{"compound": "AlHfTi6", "space_group": "P-6m2", "system": "(1+1) SL", "method": "PET-OMAD-S (machine-learned potential)", "volume per atom [A^3/atom]": 17.1}
{"compound": "TiNbPt2Si2", "space_group": "P21/c", "system": "2 + 2 superlattice", "method": "r2SCAN", "volume per atom [A^3/atom]": 15.0}
{"compound": "PtNiSi", "space_group": "P4/nmm", "method": "LDA", "volume per atom [A^3/atom]": 12.3}
{"compound": "ordered Hg0.75Zn0.25Se0.5Te0.5", "space_group": "P3m1", "method": "MACE-MPA-0+D3(BJ) (machine-learned potential)", "volume per atom [A^3/atom]": 30.7}
{"compound": "Ca3SiO", "space_group": "Pm-3m", "experiment": "Ca3SiO (Pnma): volume = 20.98 Å³/atom (diffraction)", "method": "HSE06", "volume per atom [A^3/atom]": 20.8}
{"compound": "AuBaP", "space_group": "I-4m2", "method": "r2SCAN", "volume per atom [A^3/atom]": 25.8}
{"compound": "ScSeF", "space_group": "P4/nmm", "method": "r2SCAN", "volume per atom [A^3/atom]": 15.2}
{"compound": "SrPt2SnSi", "space_group": "P4/nmm", "method": "PBEsol", "volume per atom [A^3/atom]": 20.1}
{"compound": "B1 indium monoarsenide", "experiment": "InAs (F-43m): volume = 27.79 Å³/atom (diffraction)", "method": "TPSS", "volume per atom [A^3/atom]": 23.3}
{"compound": "PdCoSi2", "space_group": "Pmn21", "system": "(2+2) SL", "method": "MACE-MPA-0 (machine-learned potential)", "volume per atom [A^3/atom]": 13.2}
{"compound": "SnHf3", "space_group": "Pm-3n", "method": "PBEsol", "volume per atom [A^3/atom]": 21.0}
{"compound": "PbSn2GaIr4", "space_group": "P-6m2", "system": "(1+1) SL", "method": "PET-OMat-S (machine-learned potential)", "volume per atom [A^3/atom]": 19.6}